Calculated properties

Crystal; Symmetry; Case; Theory; Remark; Result; experiment
LiF; #216; at p = 6 GPa; DFT-PBEsol; -; enthalpy relative to the rock-salt phase 101.4 meV atom⁻¹; -
L12 NbCo₃; -; -; MACE-MPA-0 (machine-learned potential); -; atomic volume 12.2 A^3/atom; -
RuNiGe2; P4/mmm; +3% biaxial strain in the (001) plane, other dimensions held; DFT-PBE; -; lowest ω_opt(Γ) (< 0 if imaginary) 72.72 cm-1; -
D019 Fe3Ge; P63/mmc; -; DFT-PBEsol; -; "DOS within ~0.2 eV of E_F 0.703 states/eV per atom; degree of spin polarisation around E_F -27.01 %; highest spin magnetic moment among all atomic sites 2.079 μ_B"; ordered moment 2 μB (hexagonal kagome, Mn3Sn type, for Fe)
W₂Mo₂S₅Se₃; #8; -; PBE+D3(BJ); -; atomic volume 18.3 A^3/atom; -
SiO₂; #5; [100]–[010] shear strain: +3.6%; PBE0@PBE; -; theoretical min. direct gap 8.301 eV; unstrained SiO2 (P42/mnm): optical gap 8.75 eV (single crystal, 290 K, optical absorption threshold)
Pd2AuNiGe2; P-6m2; -; DFT (LDA); -; DOS within ~0.2 eV of E_F 0.541 states/eV per atom; -
cubic perovskite RbGeBr₃; -; -; SevenNet-0 (machine-learned potential); -; atomic volume 34.0 A^3/atom; RbGeBr3 (Pna21): volume 34.80 Å³/atom (diffraction)
RbSr₂AsI₂; #187; -; DFT-PBE; without LO-TO splitting; ω_max(Γ) 169 cm-1; -
B₃N₂As; #187; -; LAK; doubtful: the gap is so narrow that the bands may be crossed or inverted; theoretical bandgap 0.08 eV; -
PbSi3C3Sn; P3m1; -; rev-vdW-DF2; -; heat of formation -0.02 eV/atom; -
LiAsF₆; #148; -; DFT-r2SCAN; -; atomic volume 13.3 A^3/atom; -